DFT results

crystal  space group  system  experimental value  functional  formation energy [eV/atom]
europium iodide EuI2  Pnma, #62  -  EuI2 (P21/c): formation enthalpy -574.6 kJ/mol, or -1.985 eV/atom (298 K, Knudsen effusion)  r²SCAN+rVV10  -1.86
lithium thallium sulfide LiTlS2  Pna21, #33  -  -  r²SCAN  -0.76
W2ReB2C  Cmmm  -  -  BEEF-vdW  -0.04
orthorhombic CsAgCl2  -  -  -  HSEsol  -1.38
Li6TeS2  I4/mmm, #139  -  -  HSEsol  -1.33
MgMnGe  P4/nmm  -  -  r²SCAN+rVV10  -0.31
intermetallic PdCuBe2  P4/mmm, #123  treated as non-magnetic  -  r²SCAN  -0.32
cobalt manganese tungsten oxide Co2Mn2W3O13  Cmm2, #35  -  -  GGA-PBE  -1.66
chromium cobalt phosphide Cr2CoP  I-42m, #121  -  -  GGA-PBE  -0.34
Y5Cd4  I4/mmm  -  -  r²SCAN  -0.35
HfF3  Pm-3m  -  -  r²SCAN+rVV10  -3.43
LiFeO(PO4)  Cmme  -  -  r²SCAN+U  -1.99
Ni4MnO8  C2/m  -  -  r²SCAN  -1.18
KHB2O4  P1, #1  -  -  HSE  -2.16
CsCu2Br3  Cmcm  -  -  r²SCAN+rVV10  -0.93
sinhalite (MgAlBO4)  -  -  -  HSE  -2.90
intermetallic CePtSn  Cmc21, #36  -  -  r²SCAN  -1.06
BaAg3(PO4)2  C2/m, #12  -  -  r²SCAN  -1.85
Ba3Er2O6  Cmce  -  -  r²SCAN  -3.30
thorium tin nitride Th3SnN  Pm-3m, #221  -  -  r²SCAN  -0.90
magnesium beryllium boride Mg5Be3B12  R-3m, #166  -  -  GGA-PBE  -0.04
rubidium aluminum sulfide RbAlS2  I-4, #82  -  -  r²SCAN+rVV10  -1.46
chromium vanadium oxide CrVO3  R-3, #148  -  -  r²SCAN+U  -2.44
sodium copper iron oxide Na3CuFe2O6  C2/m, #12  -  -  r²SCAN+U  -1.59
zirconium tantalum selenide Zr3TaSe6  P6322, #182  -  -  GGA-PBE  -1.21
intermetallic Ti4Co3Ni9  P63/mmc, #194  -  -  r²SCAN  -0.37
PbCd2O4  Pbam  -  -  r²SCAN+rVV10  -1.24
potassium phosphide K3P  P63/mmc, #194  -  -  HSEsol  -0.25
KGaB2O5  C2  -  -  HSE  -2.32
tantalum iridium boride Ta3IrB6  Pmm2, #25  -  -  GGA-PBE  -0.60
thallium niobium molybdenum fluoride TlNb2MoF6  R-3m, #166  -  -  r²SCAN+U  -1.95
Lu4B2O9  P1, #1  -  -  GGA-PBE  -3.17